Computed values

Task: estimate the r2SCAN+rVV10 result for HgC3NH4Cl2 in P-1.
Answer: band gap pressure coefficient -152 meV/GPa, calculated hydrostatic deformation potential of the gap (dE_g/dlnV) 2.05 eV, calculated dE_g^dir/d ln V 1.82 eV and bulk modulus B 13.6 GPa

Q: What does r2SCAN meta-GGA give for triclinic Mg2B2O5?
A: The band gap pressure coefficient is 62.9 meV/GPa, the calculated hydrostatic deformation potential of the gap (dE_g/dlnV) is -7.59 eV, the calculated dE_g^dir/d ln V is -7.59 eV and the bulk modulus B is 121 GPa.

Q: What does r2SCAN+rVV10 give for Li3VO4·8H2O in P1?
A: The band gap pressure coefficient is 15.7 meV/GPa, the calculated hydrostatic deformation potential of the gap (dE_g/dlnV) is -0.67 eV, the calculated dE_g^dir/d ln V is -0.66 eV and the bulk modulus B is 42.7 GPa.

Task: estimate the r2SCAN meta-GGA result for Ho2Si4CN6 in P21/c (remark: 4f levels left out).
Answer: band gap pressure coefficient 20.2 meV/GPa, calculated hydrostatic deformation potential of the gap (dE_g/dlnV) -3.58 eV and bulk modulus B 177 GPa
In the lab, Ho2Si4CN6 (P21/c) shows a bulk modulus of 162 GPa (nitridocarbidosilicate, powder, high-pressure experiment).

Q: What does r2SCAN meta-GGA give for RbLi6TaO6 in R-3m?
A: The band gap pressure coefficient is 20.3 meV/GPa, the calculated hydrostatic deformation potential of the gap (dE_g/dlnV) is -2.08 eV, the calculated dE_g^dir/d ln V is -2.19 eV and the bulk modulus B is 102 GPa.

Task: estimate the r2SCAN meta-GGA result for CaZnGe2O6 in C2/c.
Answer: band gap pressure coefficient 24.7 meV/GPa, calculated hydrostatic deformation potential of the gap (dE_g/dlnV) -1.91 eV, calculated dE_g^dir/d ln V -1.18 eV and bulk modulus B 77.4 GPa

Task: estimate the r2SCAN+U+rVV10 result for Ni3Ge2O5(OH)4 in P31m.
Answer: band gap pressure coefficient -44.4 meV/GPa, calculated hydrostatic deformation potential of the gap (dE_g/dlnV) 3.02 eV, calculated dE_g^dir/d ln V 3.02 eV, relative change in magnetic moment per unit volumetric strain, (dM/M)/(dV/V) -0.01 and bulk modulus B 67.9 GPa

Q: What does r2SCAN+rVV10 give for Rb2Ge2S5 in C2/c?
A: The band gap pressure coefficient is 29.8 meV/GPa, the calculated hydrostatic deformation potential of the gap (dE_g/dlnV) is -0.49 eV, the calculated dE_g^dir/d ln V is -0.49 eV and the bulk modulus B is 16.4 GPa.

Q: What does r2SCAN+rVV10 give for K2CoS2 in Ibam?
A: The band gap pressure coefficient is -20.8 meV/GPa, the calculated hydrostatic deformation potential of the gap (dE_g/dlnV) is 0.66 eV, the calculated dE_g^dir/d ln V is 0.66 eV, the relative change in magnetic moment per unit volumetric strain, (dM/M)/(dV/V) is 0.21 and the bulk modulus B is 31.6 GPa.

Q: What does r2SCAN+rVV10 give for Se in Cc?
A: The band gap pressure coefficient is -182 meV/GPa, the calculated hydrostatic deformation potential of the gap (dE_g/dlnV) is 1.35 eV, the calculated dE_g^dir/d ln V is 0.59 eV and the bulk modulus B is 7.4 GPa.
In experiments on Se (P3121), the pressure slope of the gap is -200 meV/GPa. In experiments on Se (hexagonal, P3121), the bulk modulus is 9.1 GPa (298 K).

Task: estimate the r2SCAN meta-GGA result for BaSrZrO4 in I4mm.
Answer: band gap pressure coefficient 15.4 meV/GPa, calculated hydrostatic deformation potential of the gap (dE_g/dlnV) -1.87 eV, calculated dE_g^dir/d ln V -0.56 eV and bulk modulus B 122 GPa

Q: What does r2SCAN meta-GGA give for Mn2Ru(CN)6 in P-31m?
A: The band gap pressure coefficient is -52.8 meV/GPa, the calculated hydrostatic deformation potential of the gap (dE_g/dlnV) is 3.47 eV, the calculated dE_g^dir/d ln V is 3.78 eV, the relative change in magnetic moment per unit volumetric strain, (dM/M)/(dV/V) is 0.14 and the bulk modulus B is 65.7 GPa.